RbErHgTe3 [Cmcm, #63]
functional: r2SCAN
mean atomic volume: 35.8 Å³ per atom

parkerite-type Ni3Bi2Se2
functional: r²SCAN+rVV10
magnetic moment per atom: 0.00 μB/atom

V10Ge3Si3 [Fmm2, #42]
functional: r2SCAN
enthalpy of formation: -0.50 eV per atom

rhombohedral double perovskite Ba2BiSbO6
functional: r2SCAN
mean atomic volume: 15.8 Å³ per atom
measured: volume 15.66 Å³/atom (diffraction)

Ba4CaPdSi8B4O28 [Fmm2, #42]
functional: PBE0
computed smallest direct gap: 5.07 eV
mass per unit volume: 3.83 g/cm^3
formation energy with respect to competing phases: 7 meV per atom

Ba15MoP48 [P1, #1], no spin
functional: r²SCAN+rVV10
mean atomic volume: 24.7 Å³ per atom

CsTlF4 [Pbcm, #57]
functional: r2SCAN
magnetic moment per atom: 0.00 μB/atom

Ruddlesden-Popper K3Mn2F7
functional: r²SCAN+U+rVV10
maximum local moment m_max: 4.21 μ_B
spontaneous magnetization: 0.00 T
min(E_non-FM) − EFM: -31 meV per magnetic atom

CuBe2GaTe4 [I-42m, #121]
functional: r²SCAN+rVV10
modulus of elasticity in shear: 34 GPa
Young's modulus of elasticity: 86 GPa

Li2FeTiO4 [Cm, #8]
functional: r²SCAN+U
enthalpy of formation: -2.48 eV per atom

La2MgRu2 [C2/c, #15], (100) facet
functional: r2SCAN
surface energy per unit area: 0.89 J m⁻²

PaZr2 [P6/mmm, #191]
functional: r²SCAN+rVV10
enthalpy of formation: 0.21 eV per atom

La3N2 [P-3m1, #164]
functional: r²SCAN+D4
interlayer sliding barrier: 1.40 meV/Å²
sliding energy barrier (higher value if there are two interlayer gaps): 1.40 meV/Å²

Zn3Se2S [Cc, #9]
functional: the study of doping limits (r²SCAN, against HSE06's band edges)
E_CBM − E_pin for n-type doping: -0.06 eV
p-type Fermi-level pinning energy above the valence-band maximum: -0.42 eV

HfWRe [Imma, #74]
functional: r2SCAN
bulk modulus B0: 254 GPa

NbOBr2Cl [P-421m]
functional: r²SCAN+rVV10
magnetic moment per atom: 0.00 μB/atom

C11b FeAl2
functional: r2SCAN
mean atomic volume: 12.6 Å³ per atom

Tb(SeO3)Cl [Pnma, #62], (010) facet
functional: r2SCAN
remark: about 0.4 eV more on a face of like energy; 4f levels left out
electron affinity χ from a semilocal functional: 2.61 eV
IE (semilocal DFT): 7.74 eV

ytterbium dodecaboride (YbB12) [Fm-3m, #225]
functional: r2SCAN
bulk modulus B0: 215 GPa
measured: bulk modulus 201.5 GPa (single crystal, 0 K, ultrasonic pulse-echo)

Sr6GeO8 [Fm-3m, #225], (100) facet
functional: r2SCAN
remark: with the H2O and NH3 split
cation-site adsorption energy of H2O relative to that of NH3: -1.11 eV

K3Ta3O6(BO3)2 [P-62m, #189], (10-10) facet
functional: r2SCAN
molecular H2 adsorption energy (DFT, r2SCAN): -0.19 eV

Hf2AlN MAX phase, interstitial Fe
functional: r2SCAN
remark: with the framework broken
E_bind (single Fe interstitial): -0.87 eV

inverse spinel nickel ferrite [Imma, #74], (211) facet
functional: r2SCAN
remark: may be polar
surface energy per unit area: 1.53 J m⁻²

Na2Au [I4/mcm, #140]
functional: r2SCAN
mean atomic volume: 24.8 Å³ per atom
measured: volume 25.31 Å³/atom (diffraction)

hafnium germanate (HfGeO4) [I41/amd, #141]
functional: DD-RSH-CAM with spin-orbit coupling
computed Eg: 7.68 eV

LiGa3As2Te2 [P-4m2, #115]
functional: HSE06
computed smallest direct gap: 1.40 eV

Cu2Ga2Te3Se [C2, #5]
functional: the study of doping limits (r²SCAN+rVV10, against HSE06's band edges)
E_CBM − E_pin for n-type doping: 0.69 eV
p-type Fermi-level pinning energy above the valence-band maximum: -0.35 eV

Lu2OsIr3 [P63/mmc, #194]
functional: r2SCAN
bulk modulus B0: 231 GPa

AgIn3Sb2Te2 [P-4m2, #115], (001) facet
functional: the study of adsorption in HSE06 (starting from r²SCAN+rVV10's structures)
remark: at this coverage
HSE06 adsorption energy of H: 1.80 eV

Ca2NbO4Cl [Pbcm, #57]
functional: G0W0 with the Bethe-Salpeter equation (from r²SCAN)
computed optical gap E_opt from G_0W_0 plus the Bethe-Salpeter equation: 5.68 eV
lowest zero-momentum exciton energy EX (G0W0/BSE): 5.76 eV
computed exciton binding energy Eb accounted for in the optical band gap: 1.17 eV

SrCaZn [P4/nmm]
functional: r2SCAN
bulk modulus B0: 22 GPa

CaAuBi [F-43m, #216]
functional: r2SCAN
enthalpy of formation: -0.81 eV per atom